## K5 Se5 U1 (C2/m)
r²SCAN+rVV10 results
largest sphere-integrated spin magnetic moment: 1.37 μB

## CaCo6P4 (P-6m2)
r2SCAN results
largest sphere-integrated spin magnetic moment: 0.64 μB

## O8 Pt1 S2 Tl1 (C2/m)
r2SCAN results
largest sphere-integrated spin magnetic moment: 0.54 μB

## C5H4MnN2O5 (P21)
r²SCAN+rVV10 results
largest sphere-integrated spin magnetic moment: 4.15 μB
average spin splitting in the highest 1 eV of occupied states: 0.001 eV
avg. spin splitting (CBM to CBM + 1 eV): 0.028 eV

## Al3 Cr2 Fe3 (Immm)
r2SCAN results
largest sphere-integrated spin magnetic moment: 2.24 μB

## CrP2O6 (C2/c)
r²SCAN+U results
largest sphere-integrated spin magnetic moment: 3.16 μB

## Al1 La3 Si2 (Pnma)
r2SCAN results
largest sphere-integrated spin magnetic moment: 0.18 μB
average spin splitting in the highest 1 eV of occupied states: 0.016 eV
avg. spin splitting (CBM to CBM + 1 eV): 0.023 eV
maximum current spin polarization: 9 %
energy of the most stable non-altermagnetic spin configuration with respect to the most stable altermagnetic one: 1.0 meV per magnetic atom

## Ce1 Pt5 Sb1 (P$\bar{1}$)
r2SCAN results
largest sphere-integrated spin magnetic moment: 0.84 μB

## Mn1 Ni2 Rh3 (Cmmm)
r2SCAN results
largest sphere-integrated spin magnetic moment: 3.56 μB

## Br9 Cr2 Cs3 Tl1 (P$\bar{3}$m1)
r²SCAN+U+rVV10 results
largest sphere-integrated spin magnetic moment: 3.31 μB

## Hf2ZrCo2Pd2As4 (Pm)
r2SCAN results
largest sphere-integrated spin magnetic moment: 0.97 μB

## CaCuMg6O8 (P4/mmm)
r²SCAN+U results
largest sphere-integrated spin magnetic moment: 0.68 μB

## Fe2 Ir9 Zn1 (P4/mmm)
r2SCAN results
largest sphere-integrated spin magnetic moment: 3.19 μB

## MnV2O4 (P21/c)
r²SCAN+U results
largest sphere-integrated spin magnetic moment: 4.28 μB
energy of the most stable non-altermagnetic spin configuration with respect to the most stable altermagnetic one: -29 meV per magnetic atom
measured: MnV2O4 (Fd-3m): ordered moment = 4.2 μB (for Mn, roughly, at 5 K, by neutron diffraction, on a powder)

## Cr1 Rh3 (Pm$\bar{3}$m)
r2SCAN results
largest sphere-integrated spin magnetic moment: 2.85 μB

## nickel pyrovanadate (Ni$_{2}$V$_{2}$O$_{7}$) (P2$_{1}$/c)
r²SCAN+U results
largest sphere-integrated spin magnetic moment: 1.69 μB
energy of the most stable non-altermagnetic spin configuration with respect to the most stable altermagnetic one: -0.8 meV per magnetic atom

## Cl4 Cr1 F2 Rb2 (Fmmm)
r²SCAN+U+rVV10 results
largest sphere-integrated spin magnetic moment: 1.64 μB

## Sc5CoPt4 (P4/mmm)
r2SCAN results
largest sphere-integrated spin magnetic moment: 1.52 μB

## Am1 Bi1 O6 Ra2 (C2/m)
r2SCAN results
largest sphere-integrated spin magnetic moment: 4.24 μB

## Ce1 K2 N4 Np1 (P2/m)
r2SCAN results
largest sphere-integrated spin magnetic moment: 1.09 μB

## Pd4 Ti3 Zn4 (Immm)
r2SCAN results
largest sphere-integrated spin magnetic moment: 0.43 μB

## ruthenium(IV) oxide (RuO$_{2}$) (Pa$\bar{3}$)
r2SCAN results
largest sphere-integrated spin magnetic moment: 0.57 μB
average spin splitting in the highest 1 eV of occupied states: 0.067 eV
avg. spin splitting (CBM to CBM + 1 eV): 0.080 eV
maximum current spin polarization: 7 %
energy of the most stable non-altermagnetic spin configuration with respect to the most stable altermagnetic one: 1.8 meV per magnetic atom

## B1 Ca1 Co1 N1 (P4/nmm)
r2SCAN results
largest sphere-integrated spin magnetic moment: 1.41 μB

## C$_{14}$H$_{16}$CuN$_{2}$O$_{6}$ (P2$_{1}$/c)
r²SCAN+rVV10 results
largest sphere-integrated spin magnetic moment: 0.67 μB
average spin splitting in the highest 1 eV of occupied states: 0.002 eV
avg. spin splitting (CBM to CBM + 1 eV): 0.00 eV